Relaxed structures from a DFT study of B on Zr's site in PbZrO3 (Pbam)

They can include metastable forms and reference structures, such as a clean host or a free molecule. Learned potentials proposed many of the starting structures, and made any amorphous part.

A periodic cell (BO96Pb32Zr31, charge -5), relaxed in r2SCAN:
160
Lattice="0 11.8259 -8.2202 0 -11.8259 -8.2202 -11.8314 0 -8.2202" pbc="T T T"
O -8.859 -0.025 -22.467
Pb -10.676 1.73 -20.657
O -10.562 -1.798 -20.567
O -10.188 4.093 -20.416
O -5.885 0.033 -18.844
O -8.825 -0.076 -18.598
O -11.75 -5.86 -18.537
Zr -10.296 -1.497 -18.469
Zr -7.485 1.469 -18.508
Zr -10.413 4.485 -18.46
O -8.698 5.732 -18.497
Zr -10.35 -7.342 -18.421
O -9.082 -3.123 -18.448
O -6.108 -2.759 -18.374
O -5.826 2.867 -18.25
O -11.674 2.837 -18.2
O -8.828 2.925 -18.082
Pb -7.702 4.518 -16.593
O -7.423 -4.44 -16.45
Pb -7.138 -1.558 -16.503
Pb -4.752 1.546 -16.497
Pb -10.581 1.601 -16.456
Pb -10.583 -10.105 -16.442
O -10.635 -1.177 -16.426
O -4.734 -1.124 -16.447
O -7.075 1.103 -16.42
O -10.093 4.747 -16.353
O -7.642 7.117 -16.411
Pb -10.057 7.484 -16.438
Pb -7.847 -7.254 -16.339
O -10.954 -7.623 -16.208
Pb -10.133 -5.022 -16.118
B -11.562 -7.694 -14.971
O -8.578 -8.815 -14.651
O -3.2 -3.134 -14.595
O -6.115 -2.649 -14.627
O -5.722 2.793 -14.567
O -11.675 2.871 -14.632
O -8.74 3.044 -14.555
O -9.06 8.756 -14.613
O -2.766 3.123 -14.487
O -11.681 -8.963 -14.412
Zr -4.519 -7.372 -14.429
Zr -7.276 -4.341 -14.38
O -8.984 -3.027 -14.365
Zr -10.302 -1.464 -14.396
Zr -4.388 -1.462 -14.391
Zr -1.592 1.445 -14.401
Zr -7.464 1.491 -14.38
Zr -4.491 4.434 -14.388
Zr -7.318 7.393 -14.386
Zr -10.309 10.397 -14.397
O -8.741 -5.814 -14.299
O -5.705 -5.712 -14.256
Zr -10.401 4.458 -14.331
O -8.842 -0.037 -14.23
O -3.002 0.031 -14.236
O -11.808 5.942 -14.207
O -5.903 5.917 -14.181
O -0.027 0.034 -14.074
O -2.897 -5.975 -14.045
O -11.791 0.061 -13.985
O -8.827 5.905 -14.003
O -2.968 5.941 -14.027
O -5.899 0.015 -13.934
Pb -8.042 -7.478 -12.783
Pb -10.308 -4.53 -12.772
Pb -1.763 4.361 -12.466
Pb -4.771 -10.332 -12.393
Pb -1.849 -7.383 -12.369
Pb -4.37 -4.439 -12.396
Pb -7.114 -1.415 -12.423
Pb -7.664 4.523 -12.399
Pb -4.068 7.354 -12.435
O -7.474 7.81 -12.361
O -7.302 -10.042 -12.326
O -4.301 -7.654 -12.347
O -6.972 -4.071 -12.328
O -1.558 -4.122 -12.322
O -10.601 -1.886 -12.326
O -4.592 -1.909 -12.325
Pb -1.101 -1.425 -12.278
Pb -4.787 1.512 -12.289
O -7.278 1.791 -12.3
O -1.33 1.824 -12.317
O -10.201 4.096 -12.265
O -4.313 4.112 -12.317
Pb -10.025 7.432 -12.279
O -4.538 10.005 -12.331
Pb -10.666 1.552 -12.211
Pb -7.059 10.341 -12.243
O -8.808 5.905 -10.855
O -5.955 -0.067 -10.65
O -0.015 -0.007 -10.612
O -3.023 5.963 -10.582
O -2.869 -6.015 -10.48
Zr -7.437 -4.447 -10.383
O -8.914 0.03 -10.426
O -2.996 0.017 -10.43
O -5.966 5.889 -10.439
O -0.031 5.901 -10.35
Zr -1.544 -10.362 -10.291
Zr -4.586 -7.358 -10.322
O -5.836 -5.804 -10.338
Zr -1.418 -4.418 -10.301
Zr -10.313 -1.476 -10.31
Zr -4.409 -1.49 -10.279
Zr -1.531 1.458 -10.264
Zr -4.513 4.463 -10.286
Zr -7.367 7.4 -10.275
Zr -1.439 7.364 -10.281
Zr -4.347 10.371 -10.291
Zr -7.453 1.474 -10.247
O -11.604 2.778 -10.201
O -2.884 -8.81 -10.145
O -0.223 -2.777 -10.089
O -5.688 2.752 -10.115
O -3.121 -3.092 -9.978
O -2.792 3.075 -9.998
O -3.085 8.789 -9.992
O -8.915 -2.961 -9.91
O -6.021 -2.893 -9.883
O -8.771 3.017 -9.902
O -0.135 8.939 -9.945
Pb -1.89 -7.323 -8.508
Pb -7.159 -1.644 -8.274
Pb -4.166 7.402 -8.251
Pb -1.156 10.263 -8.26
O -1.206 -10.49 -8.214
O -4.253 -7.159 -8.224
O -1.67 -4.743 -8.202
Pb -4.19 -4.349 -8.215
Pb -1.253 -1.524 -8.227
O -10.634 -1.173 -8.23
O -4.657 -1.09 -8.217
O -7.02 1.095 -8.227
O -1.212 1.142 -8.209
Pb -4.656 1.494 -8.248
Pb -1.727 4.384 -8.226
O -4.121 4.773 -8.225
O -1.789 7.048 -8.209
O -6.025 -2.851 -6.466
O -3.103 -3.105 -6.377
O -2.766 3.103 -6.382
O -0.204 9.005 -6.449
O -0.371 -2.609 -6.338
O -5.627 2.728 -6.271
O -0.367 -6.602 -6.223
Zr -1.252 -4.533 -6.18
Zr -4.352 -1.483 -6.173
Zr -7.413 1.396 -6.201
Zr -1.503 1.484 -6.162
Zr -1.436 7.369 -6.139
O -2.914 -0.012 -6.013
O -5.858 -0.026 -5.75
Pb -1.179 -1.491 -4.274
O -1.606 -4.143 -4.121
O -1.343 1.833 -4.116
O -0.02 -0.021 -2.377
O -2.956 0.014 -2.174

A periodic cell (BO96Pb32Zr31, charge -4, atomic moments summing to 0.6 μB), relaxed in r2SCAN:
160
Lattice="0 11.8259 -8.2202 0 -11.8259 -8.2202 -11.8314 0 -8.2202" pbc="T T T"
O -8.864 -0.01 -22.501
O -10.546 -1.785 -20.581
Pb -10.684 1.689 -20.642
O -10.196 4.078 -20.436
O -5.857 0.071 -18.846
O -8.831 -0.07 -18.617
Zr -10.355 -7.361 -18.5
O -11.726 -5.845 -18.545
Zr -10.297 -1.5 -18.491
Zr -7.486 1.461 -18.524
Zr -10.407 4.492 -18.489
O -9.08 -3.119 -18.436
O -6.142 -2.729 -18.443
O -11.683 2.848 -18.195
O -5.834 2.887 -18.235
O -8.813 2.952 -18.098
Pb -7.705 4.446 -16.562
O -7.326 -4.339 -16.454
Pb -7.16 -1.627 -16.516
O -4.745 -1.203 -16.455
Pb -4.775 1.547 -16.514
Pb -10.58 1.593 -16.483
Pb -10.039 7.466 -16.495
Pb -10.562 -10.071 -16.418
Pb -7.803 -7.291 -16.355
O -10.651 -1.161 -16.446
O -7.094 1.112 -16.435
O -10.083 4.781 -16.378
O -7.642 7.131 -16.422
O -10.893 -7.508 -16.166
Pb -10.17 -5.092 -16.155
B -11.551 -7.638 -14.955
O -8.558 -8.794 -14.699
O -0.226 -2.786 -14.652
O -11.662 2.867 -14.666
O -3.228 -3.146 -14.562
O -5.744 2.836 -14.627
O -8.708 3.08 -14.608
O -9.068 8.756 -14.616
O -11.699 -8.928 -14.464
O -6.173 -2.601 -14.525
O -2.774 3.129 -14.513
Zr -4.505 -7.373 -14.432
Zr -7.263 -4.361 -14.385
O -9.026 -3.04 -14.399
Zr -10.297 -1.454 -14.423
Zr -4.393 -1.448 -14.401
Zr -7.457 1.484 -14.39
Zr -1.591 1.457 -14.419
Zr -4.483 4.44 -14.407
Zr -10.398 4.457 -14.357
Zr -7.319 7.408 -14.407
Zr -10.306 10.4 -14.412
O -8.778 -5.787 -14.297
O -5.733 -5.738 -14.27
O -8.852 -0.017 -14.23
O -2.98 0.021 -14.238
O -5.918 5.918 -14.179
O -11.8 5.955 -14.217
O -0.009 0.067 -14.074
O -2.899 -5.953 -14.04
O -11.783 0.061 -13.976
O -5.876 0.068 -13.957
O -8.831 5.916 -14.006
O -2.984 5.963 -14.039
Pb -8.052 -7.479 -12.786
Pb -10.302 -4.484 -12.813
Pb -1.745 4.378 -12.469
Pb -7.6 4.548 -12.45
Pb -4.764 -10.367 -12.397
O -4.287 -7.672 -12.361
Pb -1.829 -7.398 -12.385
Pb -4.197 -4.407 -12.437
Pb -7.105 -1.48 -12.435
Pb -4.077 7.348 -12.41
O -7.485 7.817 -12.373
O -4.54 10.024 -12.35
O -7.293 -10.026 -12.344
O -7.194 -4.058 -12.328
O -1.611 -4.118 -12.331
O -10.582 -1.894 -12.343
O -4.59 -1.864 -12.329
Pb -1.107 -1.415 -12.3
Pb -10.673 1.493 -12.257
Pb -4.786 1.482 -12.298
O -7.284 1.83 -12.309
O -1.324 1.846 -12.331
O -10.227 4.09 -12.291
O -4.326 4.133 -12.334
Pb -10.012 7.433 -12.334
Pb -7.053 10.291 -12.245
O -8.788 5.892 -10.895
O -5.923 -0.003 -10.641
O 0.001 0.018 -10.639
O -3.009 5.968 -10.598
O -2.844 -6.023 -10.517
O -5.938 5.918 -10.453
O -8.76 -6.007 -10.364
O -5.802 -5.786 -10.351
Zr -7.376 -4.458 -10.357
O -8.917 0.049 -10.428
O -2.968 0.005 -10.443
O -0.03 5.907 -10.36
Zr -4.574 -7.364 -10.343
Zr -1.402 -4.418 -10.308
Zr -10.3 -1.473 -10.317
Zr -4.401 -1.482 -10.289
Zr -7.458 1.483 -10.265
Zr -1.528 1.465 -10.278
Zr -4.505 4.463 -10.302
Zr -7.388 7.386 -10.279
Zr -1.425 7.375 -10.3
Zr -4.35 10.367 -10.303
O -11.622 2.811 -10.173
O -2.886 -8.818 -10.134
O -0.232 -2.76 -10.109
O -5.727 2.807 -10.084
O -3.101 8.77 -10.055
O -3.132 -3.103 -10.018
O -8.942 -2.983 -9.973
O -2.802 3.073 -10.003
O -0.152 8.973 -9.987
O -6.039 -2.845 -9.924
O -8.772 3.057 -9.83
Pb -1.884 -7.35 -8.527
Pb -4.191 -4.36 -8.256
Pb -7.146 -1.606 -8.278
Pb -4.677 1.502 -8.259
Pb -1.728 4.382 -8.263
Pb -4.167 7.39 -8.287
Pb -1.156 10.288 -8.278
O -1.21 -10.52 -8.226
O -4.223 -7.114 -8.243
O -1.725 -4.755 -8.233
Pb -1.254 -1.51 -8.24
O -10.646 -1.161 -8.248
O -4.664 -1.104 -8.228
O -7.033 1.086 -8.242
O -1.198 1.119 -8.224
O -4.128 4.801 -8.236
O -1.783 7.087 -8.218
O -6.029 -2.835 -6.457
O -3.076 -3.103 -6.403
O -2.754 3.108 -6.412
O -0.341 -2.635 -6.341
O -5.641 2.764 -6.332
O -0.357 -6.557 -6.168
Zr -1.314 -4.514 -6.225
Zr -4.344 -1.484 -6.186
Zr -7.407 1.396 -6.204
Zr -1.504 1.482 -6.178
Zr -1.416 7.379 -6.171
O -2.899 -0.016 -6.028
O -5.831 0.005 -5.793
Pb -1.17 -1.505 -4.263
O -1.55 -4.169 -4.146
O -1.343 1.847 -4.131
O -0.013 -0.008 -2.434
O -2.943 0 -2.189
Zr -1.535 1.459 -2.08

A periodic cell (BO48Pb16Zr15, charge -1), relaxed in r2SCAN with forces of up to 0.15 eV/Å left:
80
Lattice="-5.9157 0 8.2202 5.9157 0 8.2202 0 11.8259 0" pbc="T T T"
O 0.03 2.747 1.948
O -0.141 8.985 1.893
Zr -1.401 7.407 2.115
O 0.193 5.965 2.379
O 0.011 11.795 2.456
B 1.39 5.44 2.827
Pb 1.05 1.686 3.842
O 1.473 4.579 3.924
Pb -1.747 4.386 4.045
O -1.386 1.751 4.083
O -1.645 7.686 4.13
O 1.425 10.014 4.136
Pb -1.183 10.456 4.109
Pb 1.745 7.689 4.465
O 0.076 0.053 5.772
O -2.856 5.823 5.765
O 2.972 5.961 6.036
O -2.82 11.693 6.011
O 3.144 11.726 5.972
Zr -1.528 1.482 6.135
Zr 1.461 4.508 6.121
O 0.063 6.018 6.112
O 3.041 3.038 6.205
Zr -1.457 7.366 6.212
Zr -4.353 10.383 6.215
Zr 1.564 10.517 6.178
O 0.134 2.917 6.288
O -2.82 3.017 6.28
O -3.257 8.612 6.299
O 2.726 8.731 6.383
O -0.19 9.007 6.401
Pb 1.26 1.691 8.119
O -4.134 4.615 8.083
O -1.127 1.119 8.18
O 4.588 1.111 8.175
Pb -1.828 4.415 8.224
O 1.707 4.625 8.178
O 4.319 7.116 8.242
Pb 1.803 7.452 8.182
Pb -1.15 10.295 8.202
Pb 4.737 10.311 8.232
O -4.733 10.598 8.221
O 1.217 10.658 8.233
O -1.862 6.989 8.252
Pb 4.131 4.449 8.379
Pb -4.253 7.131 8.448
Pb -4.503 2.207 8.526
O 0.255 2.755 10.02
O 3.04 2.981 9.973
O 2.838 8.68 10.035
O -3.096 8.752 10.043
O -0.11 8.843 9.968
O -2.617 3.041 10.092
Zr -1.452 1.364 10.24
Zr 4.331 1.432 10.182
Zr 1.372 4.455 10.252
Zr -1.473 7.428 10.31
Zr 1.552 10.301 10.308
Zr -4.352 10.362 10.26
O -2.96 0.018 10.396
O -0.242 5.724 10.391
O 3.117 5.737 10.396
O -3.321 5.929 10.529
O 3.007 11.679 10.501
O 0.047 11.742 10.646
Pb -1.898 4.262 11.958
O 1.663 4.082 12.245
Pb 1.22 1.448 12.271
O -1.221 1.829 12.279
O -1.69 7.649 12.338
O 1.38 9.924 12.343
Pb 1.797 7.502 12.536
Pb -1.187 10.4 12.532
O 0.081 0.026 13.945
O 0.181 6.08 14.199
Zr 1.431 4.453 14.291
Zr -1.467 1.554 14.378
Zr -1.374 7.331 14.396
O -0.294 9.112 14.503
O 0.107 2.922 14.599

A periodic cell (BO48Pb16Zr15, charge +1), relaxed in r2SCAN with forces of up to 0.21 eV/Å left:
80
Lattice="-5.9157 0 8.2202 5.9157 0 8.2202 0 11.8259 0" pbc="T T T"
O 0.376 6.737 1.637
O -0.433 9.365 1.9
O 0.383 2.978 2.046
Zr 1.45 10.434 2.03
Zr -1.504 1.487 2.123
O 0.088 0.186 2.466
B 1.567 3.388 2.617
Pb 1.758 7.176 3.755
O 1.635 4.023 3.872
Pb -1.71 4.424 3.99
Pb -1.228 10.315 4.047
O -1.58 7.836 4.067
O 1.291 10.115 4.108
O -1.545 1.839 4.159
Pb 1.24 1.222 4.387
O -2.864 5.9 5.589
O 2.962 5.866 5.637
O -0.037 0.054 5.907
O 0.045 5.936 5.954
O 2.881 0.046 6.078
Zr 1.437 4.421 6.117
Zr -1.399 7.315 6.11
Zr -1.629 1.506 6.191
Zr 4.37 1.491 6.185
Zr -4.453 10.31 6.225
Zr 1.467 10.282 6.175
O -2.989 11.776 6.154
O 0.175 2.82 6.304
O 3.135 3.119 6.342
O 2.74 8.742 6.402
O -0.285 9.049 6.38
O -2.884 3.086 6.56
O -3.404 8.5 6.716
O -4.062 5.189 7.976
O 1.785 4.777 8.135
O 4.054 7.039 8.13
Pb 1.72 7.411 8.147
Pb 1.143 1.48 8.165
Pb -4.687 1.59 8.22
Pb 4.24 4.427 8.181
O -1.679 7.032 8.211
Pb -1.285 10.364 8.192
Pb 4.583 10.428 8.152
O 1.125 10.729 8.227
O -4.829 10.767 8.237
O -1.225 1.215 8.273
O 4.767 1.3 8.259
Pb -1.94 4.423 8.473
Pb -3.958 7.223 8.487
O -3.286 8.682 9.939
O 2.719 8.776 9.925
O 3.225 3.167 10.004
O 0.07 2.964 10.066
O -0.262 9.19 10.101
Zr 1.487 4.399 10.214
Zr 4.45 7.534 10.17
Zr -1.521 1.435 10.342
O -3.111 3 10.25
Zr -1.236 7.391 10.287
Zr 1.521 10.41 10.282
O 3.022 0.013 10.356
O 0.253 6.062 10.444
O -2.884 11.745 10.413
O -2.743 5.989 10.51
O 3.13 5.926 10.59
O 0.05 0.121 10.653
Pb -1.812 4.473 12.245
O 1.746 4.081 12.255
Pb 1.804 7.297 12.267
O -1.606 7.833 12.268
Pb -1.189 10.313 12.338
Pb 1.171 1.442 12.438
O -1.338 1.818 12.364
O 1.398 10.05 12.36
O -0.01 0.013 14.078
O 0.008 5.963 14.082
Zr 1.441 4.485 14.268
Zr -1.458 7.388 14.31
O 0.185 2.879 14.588
O -0.293 9.059 14.58

A periodic cell (BO96Pb32Zr31, charge -3), relaxed in r2SCAN:
160
Lattice="0 11.8259 -8.2202 0 -11.8259 -8.2202 -11.8314 0 -8.2202" pbc="T T T"
O -8.832 -0.058 -22.514
O -11.804 0.115 -22.305
O -10.542 -1.783 -20.562
Pb -10.693 1.612 -20.591
O -10.225 4.003 -20.407
O -11.8 0.034 -18.842
O -5.833 0.078 -18.815
O -8.817 -0.106 -18.589
Zr -10.346 -7.37 -18.501
O -11.692 -5.819 -18.544
Zr -10.295 -1.52 -18.479
Zr -7.476 1.439 -18.515
Zr -10.407 4.471 -18.473
O -9.118 -3.168 -18.399
O -6.176 -2.733 -18.446
O -5.852 2.888 -18.194
O -11.71 2.845 -18.147
O -8.796 2.95 -18.069
Pb -7.161 -1.654 -16.484
Pb -4.778 1.53 -16.506
Pb -10.584 1.557 -16.478
Pb -7.69 4.335 -16.471
Pb -10.073 7.432 -16.5
O -7.321 -4.341 -16.441
O -4.742 -1.268 -16.439
O -10.672 -1.184 -16.433
O -7.105 1.091 -16.421
O -10.059 4.793 -16.374
O -7.672 7.134 -16.439
O -10.657 10.626 -16.448
Pb -10.544 -9.958 -16.303
Pb -7.805 -7.273 -16.342
O -10.908 -7.47 -16.154
Pb -10.089 -5.063 -16.215
B -11.554 -7.514 -14.93
O -8.609 -8.846 -14.725
O -5.782 2.843 -14.652
O -0.234 -2.785 -14.617
O -11.653 2.827 -14.641
O -8.705 3.068 -14.634
O -9.087 8.731 -14.603
O -3.217 -3.16 -14.538
O -2.821 3.114 -14.531
O -11.806 -8.78 -14.424
Zr -4.515 -7.377 -14.416
Zr -7.25 -4.383 -14.39
O -9.006 -3.037 -14.436
O -6.15 -2.638 -14.44
Zr -10.29 -1.494 -14.407
Zr -4.377 -1.456 -14.382
Zr -7.461 1.449 -14.377
Zr -1.591 1.469 -14.397
Zr -10.409 4.444 -14.361
Zr -4.506 4.43 -14.397
Zr -7.344 7.408 -14.4
Zr -10.309 10.39 -14.392
O -8.775 -5.799 -14.316
O -5.727 -5.736 -14.194
O -8.864 -0.024 -14.216
O -2.966 0.015 -14.238
O -11.802 5.941 -14.215
O -5.943 5.917 -14.175
O -2.897 -5.967 -14.022
O -11.828 -0.01 -13.973
O -5.866 0.062 -13.959
O -8.837 5.895 -14.008
O -3.017 5.935 -14.017
Pb -8.103 -7.497 -12.803
Pb -9.955 -4.332 -12.456
Pb -1.725 4.408 -12.469
Pb -7.591 4.54 -12.462
Pb -4.739 -10.385 -12.42
O -4.272 -7.719 -12.356
Pb -1.819 -7.408 -12.39
Pb -4.115 -4.388 -12.412
Pb -7.096 -1.465 -12.385
O -7.493 7.819 -12.371
O -7.299 -10.062 -12.332
O -7.558 -4.094 -12.31
O -1.626 -4.124 -12.319
O -10.516 -1.881 -12.312
O -4.541 -1.844 -12.318
Pb -10.69 1.505 -12.28
Pb -4.781 1.482 -12.289
O -7.28 1.813 -12.301
O -1.333 1.83 -12.308
O -10.228 4.07 -12.301
O -4.362 4.113 -12.324
Pb -4.152 7.298 -12.312
Pb -10.033 7.402 -12.347
O -4.559 10.002 -12.342
Pb -1.125 -1.444 -12.249
Pb -7.069 10.266 -12.243
O -8.785 5.88 -10.953
O -5.886 0.012 -10.635
O -2.999 5.921 -10.606
O -2.831 -6.057 -10.539
O -8.878 -5.913 -10.496
O -5.923 5.933 -10.461
O -5.811 -5.808 -10.41
O -2.911 -0.059 -10.404
O -8.864 0.012 -10.4
Zr -1.523 -10.375 -10.271
Zr -4.575 -7.395 -10.348
Zr -7.35 -4.489 -10.293
Zr -1.401 -4.446 -10.284
Zr -4.388 -1.486 -10.283
Zr -10.288 -1.438 -10.264
Zr -1.527 1.466 -10.26
Zr -4.509 4.443 -10.286
O -0.043 5.886 -10.321
Zr -7.407 7.372 -10.281
Zr -1.43 7.36 -10.299
Zr -4.361 10.358 -10.294
Zr -7.449 1.495 -10.248
O -11.642 2.824 -10.166
O -2.91 -8.851 -10.096
O -9.069 -3.083 -10.073
O -0.29 -2.728 -10.13
O -5.737 2.804 -10.057
O -3.158 8.706 -10.088
O -3.172 -3.154 -10.039
O -6.105 -2.82 -10.027
O -2.821 3.05 -9.972
O -0.203 8.992 -10.019
O -8.789 3.037 -9.815
Pb -1.906 -7.397 -8.501
Pb -4.214 -4.398 -8.264
Pb -7.127 -1.561 -8.255
Pb -4.175 7.399 -8.257
Pb -1.17 10.29 -8.251
O -1.221 -10.519 -8.206
O -4.237 -7.081 -8.246
O -1.784 -4.78 -8.237
Pb -1.224 -1.506 -8.213
O -4.698 -1.163 -8.224
O -7.023 1.049 -8.23
O -1.203 1.075 -8.205
Pb -4.675 1.496 -8.229
Pb -1.732 4.375 -8.246
O -4.136 4.805 -8.218
O -1.789 7.094 -8.208
O -3.082 -3.128 -6.412
O -6.056 -2.838 -6.444
O -2.762 3.087 -6.412
O -0.227 -2.825 -6.288
O -5.638 2.739 -6.312
Zr -1.436 -4.486 -6.21
Zr -4.36 -1.502 -6.165
Zr -7.41 1.383 -6.186
Zr -1.518 1.453 -6.165
Zr -1.415 7.375 -6.169
O -0.239 -6.354 -6.144
O -2.937 -0.019 -6.014
O -5.829 -0.015 -5.803
Pb -1.132 -1.52 -4.164
O -1.542 -4.223 -4.139
O -1.347 1.829 -4.118
O -0.013 -0.023 -2.447
O -2.902 -0.056 -2.176

A periodic cell (BO48Pb16Zr15, charge -3), relaxed in r2SCAN with forces of up to 0.13 eV/Å left:
80
Lattice="-5.9157 0 8.2202 5.9157 0 8.2202 0 11.8259 0" pbc="T T T"
O -0.243 9.151 1.882
Zr -1.448 7.492 2.048
O 0.343 2.775 2.123
O -0.088 6.036 2.292
O -0.018 0.052 2.435
Pb -1.557 4.521 3.823
Pb 1.474 6.739 3.814
Pb 1.19 1.543 3.973
O -1.381 1.812 4.114
O -1.527 7.86 4.11
O 1.293 10.087 4.11
Pb -1.099 10.366 4.068
O 1.691 4.35 4.247
O -2.831 5.904 5.61
O -0.011 0.008 5.879
O 3.128 5.859 5.952
O 0.091 5.981 6.01
O 2.947 0.007 6.127
Zr -1.501 1.486 6.132
Zr 4.337 1.496 6.117
Zr 1.544 10.323 6.124
O -3.008 0.036 6.155
Zr -4.358 4.403 6.198
Zr -1.417 7.387 6.155
Zr -4.346 10.24 6.16
Zr 1.416 4.422 6.269
O 0.181 2.821 6.357
O -3.072 8.738 6.354
O -0.129 9.023 6.407
O -2.839 3.017 6.515
O 3.1 3.079 6.459
O 2.887 8.812 6.476
Pb -4.641 1.255 7.73
Pb 4.708 10.3 8.106
O -1.162 1.17 8.225
Pb 1.195 1.427 8.155
O 4.709 1.375 8.214
Pb 4.314 4.417 8.167
O -1.487 7.24 8.231
Pb 1.757 7.45 8.18
Pb -1.229 10.24 8.172
O -4.715 10.644 8.215
O 1.167 10.748 8.221
O 1.796 4.837 8.285
O 4.168 7.132 8.251
O -4.879 3.961 8.428
Pb -1.952 4.603 8.356
Pb -4.202 6.75 8.451
B -4.547 3.304 9.586
O -3.203 2.993 9.895
O 2.741 8.833 10.025
O 3.271 3.231 10.133
O -0.167 9.152 10.085
Zr -1.59 1.442 10.224
Zr 4.409 1.469 10.244
O 0.187 2.826 10.242
O -2.967 8.875 10.182
O 2.892 0.136 10.344
Zr 1.431 4.479 10.288
Zr -1.35 7.454 10.299
Zr -4.358 10.294 10.258
Zr 1.518 10.427 10.277
O -3.042 0.064 10.371
O -2.814 5.985 10.456
O 0.181 6.061 10.486
O -0.097 0.06 10.618
O 2.973 5.999 10.692
Pb -1.981 4.448 12.23
Pb 1.106 1.667 12.251
O -1.576 1.834 12.276
O 1.29 10.11 12.334
Pb -1.146 10.235 12.3
O 1.653 4.152 12.354
Pb 1.785 7.259 12.351
O -1.311 7.729 12.374
O 0.011 0.071 14.192
O 0.158 2.838 14.299
Zr -1.394 7.35 14.382
O 0.201 5.99 14.534
O -0.194 9.082 14.598

A periodic cell (BO96Pb32Zr31, charge -3), relaxed in r2SCAN:
160
Lattice="0 11.8259 -8.2202 0 -11.8259 -8.2202 -11.8314 0 -8.2202" pbc="T T T"
O -8.915 0.002 -22.467
Pb -10.636 1.547 -20.616
O -10.52 -1.835 -20.535
O -10.181 4.309 -20.417
O -5.91 0.053 -18.888
O -8.836 -0.081 -18.566
O -11.798 5.946 -18.603
Zr -10.278 -1.542 -18.458
Zr -7.478 1.449 -18.505
O -11.693 -5.886 -18.389
Zr -10.418 4.42 -18.398
O -9.085 -3.179 -18.339
O -6.125 -2.752 -18.337
O -5.763 2.854 -18.308
O -11.678 2.842 -18.184
O -8.759 3.014 -18.159
Pb -4.725 1.506 -16.48
Pb -7.649 4.43 -16.509
O -7.426 -4.562 -16.436
Pb -7.139 -1.589 -16.425
O -10.67 -1.157 -16.426
O -4.723 -1.101 -16.447
O -7.066 1.154 -16.44
Pb -10.62 1.453 -16.391
O -10.01 4.84 -16.375
O -7.655 7.053 -16.405
Pb -10.052 7.432 -16.416
O -10.62 10.582 -16.447
Pb -7.875 -7.212 -16.32
Pb -10.075 -4.997 -16.297
O -10.729 -7.921 -16.221
B -10.421 -8.57 -15.054
O -9.073 -8.856 -14.72
O -3.12 -3.084 -14.593
O -6.027 -2.721 -14.623
O -11.642 2.835 -14.584
O -5.649 2.773 -14.574
O -8.661 3.11 -14.63
O -9.045 8.727 -14.599
O -8.864 -2.939 -14.501
O -2.569 3.225 -14.507
Zr -7.493 -10.391 -14.416
Zr -4.531 -7.369 -14.398
Zr -10.264 -1.527 -14.395
Zr -4.346 -1.452 -14.384
Zr -1.484 1.415 -14.4
Zr -7.456 1.469 -14.391
Zr -4.458 4.45 -14.385
Zr -7.311 7.383 -14.381
Zr -10.307 10.333 -14.37
O -11.448 -9.116 -14.316
Zr -7.274 -4.359 -14.34
O -8.917 0.05 -14.287
O -3 0.103 -14.258
Zr -10.377 4.442 -14.338
O -8.745 -5.837 -14.211
O -5.723 -5.749 -14.182
O -11.779 5.927 -14.249
O -5.902 5.893 -14.204
O -2.908 -5.937 -14.008
O -5.926 -0.004 -13.999
O -0.022 -0.035 -13.992
O -8.827 5.919 -13.975
O -3.023 5.986 -13.958
Pb -10.396 -5.129 -12.704
Pb -1.533 4.441 -12.645
Pb -4.798 -10.309 -12.394
Pb -7.914 -7.405 -12.447
Pb -1.821 -7.398 -12.358
Pb -7.053 -1.476 -12.401
Pb -10.715 1.511 -12.377
Pb -7.634 4.492 -12.363
O -7.423 -9.975 -12.347
O -4.231 -7.72 -12.333
Pb -4.19 -4.505 -12.345
O -7.197 -4.071 -12.297
O -1.508 -4.136 -12.31
O -4.595 -1.833 -12.323
O -10.568 -1.745 -12.337
Pb -4.766 1.522 -12.345
O -7.281 1.786 -12.328
O -1.303 1.834 -12.319
O -10.17 4.098 -12.297
O -4.309 4.07 -12.33
Pb -4.149 7.322 -12.277
Pb -9.996 7.353 -12.285
O -7.465 7.807 -12.349
O -4.605 10.035 -12.343
Pb -7.093 10.319 -12.251
Pb -1.117 -1.495 -12.216
O -8.773 5.892 -10.831
O -2.878 -5.937 -10.652
O -5.955 -0.048 -10.631
O -0.007 -0.02 -10.602
O -2.981 5.95 -10.608
O -8.701 -6.021 -10.493
O -11.785 0.033 -10.451
O -5.886 5.907 -10.462
O -2.966 0.009 -10.391
Zr -1.563 -10.356 -10.304
Zr -4.459 -7.39 -10.258
O -5.745 -5.812 -10.346
Zr -7.333 -4.474 -10.318
Zr -1.387 -4.474 -10.262
Zr -10.276 -1.594 -10.349
Zr -4.386 -1.476 -10.273
O -8.927 0.023 -10.344
Zr -7.423 1.473 -10.276
Zr -1.522 1.478 -10.292
O -11.633 2.785 -10.304
Zr -4.455 4.425 -10.311
Zr -7.329 7.379 -10.271
Zr -1.44 7.351 -10.284
Zr -4.376 10.371 -10.288
Zr -10.318 4.37 -10.209
O -2.751 -8.718 -10.066
O -0.245 -2.769 -10.083
O -5.678 2.755 -10.118
O -8.935 -3.056 -9.981
O -3.123 -3.096 -10.016
O -8.686 3.071 -9.982
O -3.127 8.779 -10.005
O -0.164 8.98 -10.018
O -6.013 -2.864 -9.89
O -2.801 3.053 -9.929
Pb -10.561 1.204 -8.685
Pb -4.244 -4.394 -8.309
Pb -7.156 -1.57 -8.283
Pb -1.225 -1.485 -8.25
Pb -1.178 10.21 -8.269
O -1.194 -10.492 -8.213
Pb -1.567 -7.463 -8.24
O -4.142 -7.115 -8.206
O -1.798 -4.778 -8.217
O -4.738 -1.033 -8.224
O -1.19 1.127 -8.218
O -7.09 1.163 -8.21
Pb -4.694 1.517 -8.24
Pb -1.764 4.367 -8.205
O -4.142 4.795 -8.209
O -1.77 7.089 -8.213
Pb -4.166 7.407 -8.199
O -3.187 -3.026 -6.454
O -6.096 -2.807 -6.469
O -2.781 3.104 -6.412
O -0.173 8.985 -6.449
O -0.272 -2.721 -6.268
Zr -1.513 -4.384 -6.205
Zr -4.435 -1.455 -6.177
Zr -1.558 1.447 -6.179
O -5.769 2.814 -6.242
Zr -1.399 7.365 -6.136
O -3.021 0.038 -6.029
O -0.188 -5.875 -5.91
O -6.001 0.029 -5.789
O -0.012 0.036 -5.849
Pb -1.158 -1.53 -4.241
O -1.669 -4.014 -4.09
O -1.387 1.758 -4.133
O -2.988 0.031 -2.186
